Simulation summary

At the r2SCAN level, Hf1 In1 Mn4 (F-43m) shows a density of states within about 0.4 eV of the Fermi energy of 0.605 states/eV per atom, a spin polarisation in the vicinity of the Fermi level of -5.10 % and a largest atomic spin magnetic moment of 3.638 μB.
According to rev-vdW-DF2, a Hf substitutional on Ca in Ca6 Se8 Y1 (I4/mmm) (1-in-12 replacement) has a substitution energy E_sub of -0.6 eV.
According to HSEsol, the (001) Ba1 Ni1 Sb1 surface (P213) (13.6 Å thick film) (remark: doubtful: it includes the strain energy of another functional's geometry) has a surface energy σ of 0.7 J m⁻².
According to HISS, Lu substituting for Sc (9-fold site) in Sc6Ru5Sn (C2/m) (1 in 12) has a density of states within about 0.4 eV of the Fermi energy of 0.280 states/eV per atom.
According to MACE-MPA-0 (machine-learned potential), Y2S3 (Pnma) has a V/N of 22 Å³/atom. Measurements on Y2S3 (P21/m) find a volume of 23.57 Å³/atom (293 K, diffraction).
At the r2SCAN level, Co1 Ni5 Pt6 (P4/mmm) shows a density of states within about 0.4 eV of the Fermi energy of 0.974 states/eV per atom, a spin polarisation in the vicinity of the Fermi level of -60.51 % and a largest atomic spin magnetic moment of 2.220 μB.
According to PBEsol+D3(BJ), Ba1 O2 Zn1 (Pnma) has a calculated minimum direct energy gap of 2.383 eV.
At the PBEsol level, a (110) film of ScAuZnAl (about 9 Å thick, with Hg for the outermost Zn) shows an avg. NN distance r_NN of 2.709 Å, a distance between the outermost atomic planes of 8.339 Å and a distance from a substituted site to the nearest host atom in the film of 2.812 Å.